Calculated properties

Calculations on a two-dimensional (2D) nanosheet of gallium(II) sulfide (+6% uniaxial strain in its plane, at right angles to a shortest lattice vector) with DFT (PBEsol) yield a lowest ω_opt(Γ) (< 0 if imaginary) of 62.27 1/cm.

With DFT (PBE), we obtain for ordered Sc0.875In0.125N (P2/m) (+1.5% biaxial strain in the (001) plane) a hole effective mass m_h* harmonically averaged over directions of 0.431 m_0, a strain energy E_s of 6.985 meV per atom and a mean in-plane stress σ_∥ (positive = tensile) of 6.440 GPa.

Calculations on FeOCl-type titanium nitride bromide (-1.5% biaxial strain in the (001) plane) with LDA+U yield a hole effective mass m_h* harmonically averaged over directions of 0.421 m_0.

With SevenNet-0 (machine-learned potential), we obtain for Mg1 O6 Zn5 (Cm) a bulk modulus B_0 of 131 GPa.

Calculations on 2H-silicon carbide (-2.25% uniaxial strain along [11-20]) with Tersoff (force field) yield a strain energy E_s of 7.496 meV per atom and a uniaxial stress (tension positive) of -10.28 GPa.

Calculations on Tl3AsSe2S (Cm) (+1.6% uniaxial strain along [001]) with DFT-LDA yield a strain energy E_s of 0.562 meV per atom and a uniaxial stress (tension positive) of 0.425 GPa.

With DFT (PBEsol), we obtain for Cd1 Co2 Mg1 O4 (Pm) (remark: not the ground state) a D(E) averaged from about 0.2 eV below to about 0.2 eV above E_F of 0.424 states/eV per atom, a spin polarisation in the vicinity of the Fermi level of -94.25 % and a highest spin magnetic moment among all atomic sites of 2.509 μB.

Calculations on Ge1 Si1 W1 (Cm) with DFT (r2SCAN) yield a D(E) averaged from about 0.4 eV below to about 0.4 eV above E_F of 0.154 states/eV per atom.

Calculations on ScInO3 (P63/mmc) with MACE-MPA-0 (machine-learned potential) yield a lowest ω_opt(Γ) (< 0 if imaginary) of 67.31 1/cm.

Calculations on Co2 Ni4 Pd1 (R-3m) (+1.2% biaxial strain in the (0001) plane) with DFT (PBE) yield a volume per atom of 12 Å^3/atom.

With DFT (PBEsol), we obtain for cubic barium ruthenate (-1% uniaxial strain along [111]) a spin polarisation in the vicinity of the Fermi level of 3.31 %, a strain energy E_s of 0.930 meV per atom and a uniaxial stress (tension positive) of -2.396 GPa.

With HSE06@PBE, we obtain for Li1 Na1 Nb2 O6 (R3) a calculated E_g of 5.1 eV.

With DFT (PBEsol), we obtain for Ge2Sb2S5 (Cm) (remark: doubtful: the gap is so narrow that the bands may be crossed or inverted) a calculated direct band gap of 0.136 eV.

With SevenNet-0 (machine-learned potential), we obtain for Fe1 Ni2 (I4/mmm) (+2.4% biaxial strain in the (001) plane, other dimensions held) a strain energy E_s of 7.817 meV per atom and a mean in-plane stress σ_∥ (positive = tensile) of 4.477 GPa.

With DFT (r2SCAN), we obtain for Mo1 N2 Zr1 (P-3m1) a volume per atom of 11 Å^3/atom.

With DFT (PBE), we obtain for ordered Ta0.5Nb0.5N (P-6m2) (P-6m2 order with 62% unlike pairs) a formation energy of -1.2 eV atom⁻¹.

Calculations on α-tantalum hemicarbide with DFT (PBEsol) yield a basal-plane ρλ of 24.37 10⁻¹⁶ Ω m² and a c-axis resistivity–mean free path product of 19.93 10⁻¹⁶ Ω m².

Calculations on Al2 La1 O6 Y1 (I-42m) with DFT (PBEsol) (remark: without LO-TO splitting) yield a top zone-centre optical mode of 760 1/cm.

Calculations on Bi1 Sb7 (R3m) with MACE-MPA-0 (machine-learned potential) yield a Hill shear modulus of 14.46 GPa, a Young's modulus E in the Hill approximation of 38.18 GPa, a C11 of 67.48 GPa, a C12 of 24.37 GPa, a C13 of 27.14 GPa and a C33 of 38.02 GPa.

Calculations on cesium hexafluoroantimonate (R-3) with DFT (PBE) yield a volume per atom of 20 Å^3/atom. Experimentally, it has a volume of 18.62 Å³/atom (diffraction).

With DFT (PBEsol), we obtain for C5 Ge2 Si4 Sn3 (Cm) a volume per atom of 15 Å^3/atom.

With LAK, we obtain for C1 N7 Nb8 (C2/m) (remark: doubtful: it includes the strain energy of another functional's geometry) a formation energy of -1.2 eV atom⁻¹.

Calculations on Al1 Bi1 Ga1 Sb1 (P3m1) (+1.5% biaxial strain in the (0001) plane) with DFT (PBE) yield a lowest ω_opt(Γ) (< 0 if imaginary) of 33.84 1/cm.

With HSE06@PBE, we obtain for Cd1 Mg1 S1 Se1 (R3m) (+1.2% uniaxial strain along [0001]) a calculated direct band gap of 2.577 eV.

With DFT-LDA, we obtain for aluminum antimonide (-3% biaxial strain in the (001) plane) a hole effective mass m_h* harmonically averaged over directions of 0.183 m_0, a strain energy E_s of 14.46 meV per atom and a mean in-plane stress σ_∥ (positive = tensile) of -2.742 GPa. Measurements on unstrained AlSb (F-43m) find a hole mass of 0.4 m_e.

With HSEsol, we obtain for In4PAs3 (Amm2) a calculated E_g of 0.3 eV.

Calculations on Ba1 P2 Pd2 (P4/mmm) with DFT (PBE) yield a formation energy of -0.8 eV atom⁻¹.

With DFT (PBE), we obtain for Hf1 S8 Sn2 Ti1 (C2/m) (+1.5% shear strain between [100] and [010]) (remark: doubtful: the gap is so narrow that the bands may be crossed or inverted) a calculated E_g of 0.1 eV.

Calculations on Fe3 Li2 O8 Te1 (P63mc) (+1.5% biaxial strain in the (0001) plane) with DFT (PBEsol) yield a D(E) averaged from about 0.4 eV below to about 0.4 eV above E_F of 0.525 states/eV per atom, a spin polarisation in the vicinity of the Fermi level of -36.56 % and a highest spin magnetic moment among all atomic sites of 3.690 μB.

Calculations on Au1 Co1 Mn2 Sb2 (R3m) with DFT (PBEsol) yield a D(E) averaged from about 0.2 eV below to about 0.2 eV above E_F of 0.329 states/eV per atom, a spin polarisation in the vicinity of the Fermi level of 75.03 % and a highest spin magnetic moment among all atomic sites of 3.795 μB.

Calculations on Pb3 Si3 Sn2 (P3m1) (at 2 GPa) with DFT (PBEsol) yield a volume per atom of 29 Å^3/atom.

Calculations on 4H-zinc selenide (+1.2% biaxial strain in the (0001) plane) with PBE0@PBE yield a calculated direct band gap of 3.053 eV. Measurements on unstrained ZnSe (cubic, F-43m) find a band gap of 2.8 eV.